DFT results

RhGaS (Pmn21, No. 31), ε_[010] = +1%, uniaxial
functional: GGA-PBEsol
energy relative to the unstrained cell: 0.865 meV/atom
uniaxial stress, positive in tension: 1.773 GPa

Cr4N (Cmmm, No. 65), at a pressure of 2.5 GPa
functional: r²SCAN
density of states within about 0.2 eV of the Fermi level: 1.063 states/eV per atom

Ta4Zr2C3 (P3m1, No. 156)
functional: DFT-LDA
volume: 14.1 Å³/atom

wurtzite-stannite Cu2CdSiS4
functional: r²SCAN
volume: 19.1 Å³/atom
lab value: volume 19.24 Å³/atom (diffraction)